Simulation summary

With HSE06+D3, we obtain for orthorhombic TaTl3Te2Se2 (Fmm2, orthorhombic) a formation energy per atom of -0.4 eV/atom.
With r²SCAN, we obtain for CaMgPd (Pnma) a formation energy per atom of -0.6 eV/atom.
Calculations on tetragonal Ni2Si (I4/mmm, tetragonal) with GGA-PBE yield a mass per unit volume of 7.31 g/cm^3, a signed distance to the hull of all other phases (positive above) of 118 meV atom⁻¹, a cohesive energy of 5.12 eV/atom and a N(E_F) of 0.46 per eV per atom. In the lab, Ni2Si (orthorhombic, Pnma) shows a density of 7.4 g/cm³ (298 K).
With r²SCAN, we obtain for the (10-1) surface of monoclinic ZnPt3 (P2/m, monoclinic) a work function φ of 5.3 eV.
Calculations on ScAl(BO3)2 (R-3) with G0W0@r2SCAN yield a lowest direct QP gap from one-shot GW starting from r2SCAN of 8.28 eV and an energy difference between the lowest direct and fundamental quasiparticle gaps (G₀W₀, r²SCAN starting point) of 0.32 eV.
With r²SCAN, we obtain for hexagonal WLa3O6Cl3 (P6_3/m, hexagonal) a mass per unit volume of 6.34 g/cm^3, a signed distance to the hull of all other phases (positive above) of -38 meV atom⁻¹ and a cohesive energy of 6.35 eV/atom.
Calculations on the (110) surface of cubic In3RhK (Pm-3m, cubic) with r²SCAN yield a surface energy of 0.6 J m⁻².
Calculations on a 4H-SiC crystal grown in hydrogen (10^−4 bar, 1600 °C, anion share 1) with Al incorporated at 10^18.1 cm⁻³ and then heat-treated at 1600 °C with our DFT code (r2SCAN) (remark: hydrogen from H2 or its compound with the anion, whichever gives it the lower chemical potential) yield a log10 p (cm^-3) of 17.52, a log10 dopant solubility [cm^-3] of 20.07 and a thermodynamic supersaturation of -1.32 eV.
Calculations on rhombohedral CsSbO3 (R-3, rhombohedral) with HSE yield a calculated E_g^dir of 4.31 eV.
Calculations on tetragonal RuRh2TeS (P4mm, tetragonal) with r²SCAN yield a net spin moment of 0.0 μ_B/atom.
With r²SCAN, we obtain for a neutral O vacancy defect (Vac_O) in orthorhombic TaO5As (P2_12_12_1, orthorhombic) a total magnetic moment difference (cell with one vacancy minus perfect cell) of 0.00 Bohr magnetons.
Calculations on the (001) surface of orthorhombic Pt2ThBa (Pmmn, orthorhombic) with r²SCAN yield a work function φ of 2.0 eV.
Calculations on MoS2 with a WS2 content of 45% and niobium doping of 10^20.7 cm⁻³, for a growth temperature of 1100 °C and an anion share of 1 with VASP (PBEsol with hybrid band edges) yield a log10 p (cm^-3) of 20.70, an acceptor transition level relative to the VBM of 0.181 eV, a log10 dopant solubility [cm^-3] of 20.45 and a thermodynamic supersaturation of 0.199 eV.
With rev-vdW-DF2, we obtain for CdI2-type MgI2 (P-3m1, trigonal) a formation energy per atom of -1.1 eV/atom. Measurements on it find a formation enthalpy of -1.2677 eV/atom (298 K).
Calculations on trigonal Ti5Si2C4 (P-3m1, trigonal) (NSP calculation) with r²SCAN yield a cell volume per atom of 12 Å³ per atom.
Calculations on tetragonal RhKP (P4/nmm, tetragonal) (compare: mixture) with RPBE yield a volume V from the Hammer–Hansen–Nørskov functional (RPBE) of 28.58 Å³ per atom and a ΔE_f (RPBE) of -0.620 eV/atom.
With GGA-PBE, we obtain for AlB2-type Ga2Ba a net spin moment of 0.0 μ_B/atom.
Calculations on orthorhombic Ga3Fe14V7Ge4 (Immm, orthorhombic) with r²SCAN yield a formation energy per atom of -0.2 eV/atom.
Calculations on KScMo2O8 (P-3m1) with r²SCAN yield a calculated energy band gap of 4.1 eV.
With r2SCAN+rVV10, we obtain for CaAu2 (I4/mmm) a cell volume per atom of 21 Å³ per atom. In the lab, CaAu2 (Imma) shows a volume of 21.88 Å³/atom (diffraction).
Calculations on trigonal Cd2SrBr6 (P-31m, trigonal) with rev-vdW-DF2 yield a mass per unit volume of 4.60 g/cm^3 and a signed distance to the hull of all other phases (positive above) of 34 meV atom⁻¹.
Calculations on the (331) surface of LaH3 (Fm-3m) with r2SCAN+rVV10 (remark: perhaps lowered by a distortion) yield a surface energy of 0.9 J m⁻².
Calculations on rhombohedral SnAlBa3F5 (R3m, rhombohedral) with r²SCAN yield a net spin moment of 0.0 μ_B/atom.
With r2SCAN+rVV10, we obtain for face-centered cubic Au a cell volume per atom of 17 Å³ per atom. Measurements on it find a volume of 16.88 Å³/atom (293 K, diffraction).